First-principles data

Q: What does r2SCAN+U give for a neutral iron vacancy (V_Fe) in LiFeSi4O10 (P2/c, No. 13) (μ_Fe at the Fe-rich limit)?
A: The defect formation enthalpy ΔHf is 9.5 eV.

Q: What does an estimate of Ce³⁺'s light (PBEsol ΔSCF and a learned potential's force constants) give for Sr8Ga16S31 (P1, No. 1)?
A: The Ce(III) luminescence Stokes shift (est.) is 0.27 eV and the estimated spectral width of each of the two luminescence bands of trivalent cerium at 300 K is 205 meV.

Task: estimate the r2SCAN+rVV10 result for Nb2VSe4 (C2/m, No. 12).
Answer: formation energy from the elements -1.1 eV atom⁻¹

Task: estimate the DFT (r2SCAN) result for CaPt2AlSi(100) surface (P4/nmm, No. 129).
Answer: surface formation energy 1.2 J/m2

Task: estimate the r2SCANh result for Zn16VW7O32 (C2, No. 5).
Answer: formation energy from the elements -1.8 eV atom⁻¹

Task: estimate the DFT (r2SCAN) result for Mg7Hg2(11-20) surface (P-3m1, No. 164) (remark: on (11−20), with the saddle 0.30 eV below the gas).
Answer: ΔE‡_diss from H2O(g) (r²SCAN) 0.00 eV

Task: estimate the r2SCANh result for CrVMoO7 (P-1, No. 2).
Answer: theoretical Eg 3.3 eV

Q: What does hybrid DFT (HSE06) give for SnNb2O6 (C2/c)?
A: The theoretical direct band gap is 2.61 eV.

Task: estimate the r2SCAN, from the Fermi surface result for TiMnIr2 (P4/mmm, No. 123).
Answer: average plasma frequency 4.01 eV

Task: estimate the PET-MAD, by classical dynamics result for Ti4BN2 (Cmcm, No. 63) (temperature: 1600).
Answer: mean αL (300–1600 K) from uMLIP molecular dynamics 9.6 10⁻⁶/K

Task: estimate the hybrid DFT (HSE06) result for ordered Ga0.25Al0.75N (Pm, No. 6).
Answer: theoretical direct band gap 4.96 eV
Experiment gives Ga0.25Al0.75N (alloy, P63mc) a band gap of 5.2 eV (film, doped, 295 K, photoluminescence).

Q: What does r2SCAN+rVV10 give for CdI2-type germanium diiodide?
A: The formation energy from the elements is -0.3 eV atom⁻¹.
In the lab, it shows a formation enthalpy of -88.002 kJ/mol (298 K).

Q: What does r2SCAN+rVV10 give for Pb27RhTi2O33 (P1, No. 1)?
A: The density ρ is 9.17 g cm⁻³, the energy relative to competing phases is 65 meV atom⁻¹ and the atomisation energy per atom is 4.48 eV atom⁻¹.

Q: What does r2SCAN+rVV10 give for PbGeS2 (Pmc2_1, No. 26)?
A: The formation energy from the elements is -0.5 eV atom⁻¹.

Q: What does DFT (r2SCAN) give for delta′-dititanium nitride(001) surface?
A: The work function Φ is 3.6 eV.

Task: estimate the DFT (r2SCAN) result for YRu2RhB2(130) surface (Cmmm, No. 65).
Answer: surface formation energy 2.3 J/m2